formula; space group; system; theory; remark; result; experimental value
AlN; Fm-3m; -; PBEsol; -; "Poisson's ratio (Hill) 0.164; longitudinal sound speed in the polycrystalline material 11.75 km s⁻¹; aggregate shear-wave velocity VS 7.451 km s⁻¹; θD from elastic constants 1206 K"; "AlN (P63mc): longitudinal speed of sound 10500 m/s (ceramic), transverse speed of sound 6.27 km/s (ceramic, hot pressed, 1% porosity); AlN (hexagonal, P63mc): Poisson's ratio 0.25 (ceramic); AlN (wurtzite, P63mc): Debye temperature 1150 K"
galena (lead(II) sulfide); -; ε_[110] = +2%, uniaxial; PET-OMAD-S (machine-learned potential); -; V/N 25.9 A^3/atom; unstrained PbS (Fm-3m): volume 25.91 Å³/atom (150 K, diffraction)
ordered Cd0.25Zn0.75Se; Pmm2; (100) in-plane biaxial strain of +3.6%, no out-of-plane cell relaxation; PBE; -; "hole conductivity effective mass (directional harmonic mean) 0.170 m_e; mean in-plane stress σ∥ (positive = tensile) 3.877 GPa"; -
BO2N; -; sheet, -0.5% uniaxial strain in its plane, at right angles to a shortest lattice vector; rev-vdW-DF2; -; "E(ε) − E(0) 0.181 meV per atom; in-plane uniaxial stress (+ tensile, − compressive) -0.699 N/m"; -
CdZnSeTe; Pmm2; -; PBEsol; -; theoretical lowest direct band-gap energy E_dir 0.529 eV; -
CuIr; R-3m; initial space group C2/m; PET-OMat-S (machine-learned potential); -; V/N 13.4 A^3/atom; -
HfN2Ru; P-3m1; -; SevenNet-0 (machine-learned potential); without LO-TO splitting; maximum zone-center phonon frequency (no LO-TO splitting) 601 cm⁻¹; -
Ba2O6TiZr; P4/mmm; -; r2SCAN; -; V/N 13.8 A^3/atom; -
BiSi3; Im-3m; (001) in-plane biaxial strain of +2%, no out-of-plane cell relaxation; LDA (VWN); doubtful; mean Fermi velocity ⟨vF⟩ 8.780 10⁵ m/s; -
AlBN2; R3m; -; LDA; without LO-TO splitting; maximum zone-center phonon frequency (no LO-TO splitting) 1037 cm⁻¹; -
antifluorite lithia; -; -; GW (G0W0@PBE); -; theoretical energy band gap 7.29 eV; band gap 8.0 eV (single crystal)
NaMgLaMoO6; F-43m; -; HSE06@PBE; -; theoretical energy band gap 3.76 eV; -
manganese arsenide; Pnma; (001)-plane biaxial strain: -1.5%; PBEsol; -; theoretical energy band gap 0.00 eV; unstrained MnAs (P63/mmc): band gap 0 eV (a metal, no gap)
Ni2Pd; C2/c; (010)-plane biaxial strain: -0.8%; PW91; -; net magnetic moment μ 0.55 Bohr magnetons per atom; -
rock-salt scandium mononitride; -; (001)-plane biaxial strain: -2%; PBE; -; "density of states N(E) averaged over approximately EF ± 0.2 eV 0.027 states/eV per atom; E(ε) − E(0) 13.54 meV per atom; mean in-plane stress σ∥ (positive = tensile) -9.908 GPa"; -
ordered InSe0.5S0.5; Pm; -; PBE+D3(BJ); -; V/N 27.8 A^3/atom; -
Ba3O9SnTi2; Cmmm; (001)-plane biaxial strain: -2%; PBE; -; theoretical lowest direct band-gap energy E_dir 2.371 eV; -
ordered InP0.875As0.125; R3; uniaxially strained by -3.6% along [0001], zero transverse strain; PBE+D3; -; "E(ε) − E(0) 10.98 meV per atom; uniaxial stress (tension positive) -4.140 GPa"; -
CNNbZr; P4/mmm; P = 16 GPa; PBEsol; -; change in cell volume -4.850 %; -
Mg3S7SeZn5; P3m1; (11-20)-plane biaxial strain: -1%; PBEsol; -; "lattice parameter a 3.866 Å; unit cell dimension c 25.23 Å; density 3.542 g cm⁻³; nearest-neighbor distance averaged over all atoms 2.346 Å; shortest Mg nearest-neighbour distance 2.394 Å; maximum distance from Mg to its first-shell neighbors 2.437 Å"; -
BC2Li2; I4/mmm; -; PBEsol; -; formation energy from the elements 0.80 eV/atom; -
MgO3Zn2; P3m1; P = 12 GPa; PBE; -; V/N 11.3 A^3/atom; -
Na2LaNdO4; I-4m2; -; PBEsol; -; "lattice parameter a 4.725 Å; unit cell dimension c 11.10 Å; density 5.268 g cm⁻³; nearest-neighbor distance averaged over all atoms 2.377 Å; shortest O nearest-neighbour distance 2.354 Å; maximum distance from O to its first-shell neighbors 2.449 Å"; -
CdO6Se2Tl2; R-3m; -; revPBE; doubtful: it includes the strain energy of another functional's geometry; formation energy from the elements -0.81 eV/atom; -
Ag2Cu2FP; P4mm; P = 10 GPa; LDA; -; V/N 12.6 A^3/atom; -
B2 AlNi; Pm-3m; -; CHGNet 0.3.0 (machine-learned potential); without LO-TO splitting; maximum zone-center phonon frequency (no LO-TO splitting) 145 cm⁻¹; -
Ge3Ir6Si3Zr; P-6m2; -; PBEsol; -; density of states N(E) averaged over approximately EF ± 0.4 eV 0.274 states/eV per atom; -
Co2OTe; P3m1; ε_[11-20] = +2.4%, uniaxial; PBEsol; -; "lattice parameter a 3.400 Å; unit cell dimension c 5.768 Å; density 7.375 g cm⁻³; nearest-neighbor distance averaged over all atoms 2.007 Å; shortest O nearest-neighbour distance 1.822 Å; maximum distance from O to its first-shell neighbors 1.987 Å"; -
ordered InP0.25As0.75; P-43m; ε_[111] = +0.8%, uniaxial; PET-OMAD-S (machine-learned potential); -; V/N 27.6 A^3/atom; -
AlInN2; Pm; -; PBEsol; -; V/N 10.5 A^3/atom; -
GeMgO6Sc2; P21/c; -; rigid-ion Morse (force field); -; V/N 10.4 A^3/atom; -
AuCu3Sn4; P2/m; (001)-plane biaxial strain: +1.5%; WC; -; theoretical energy band gap 0.00 eV; -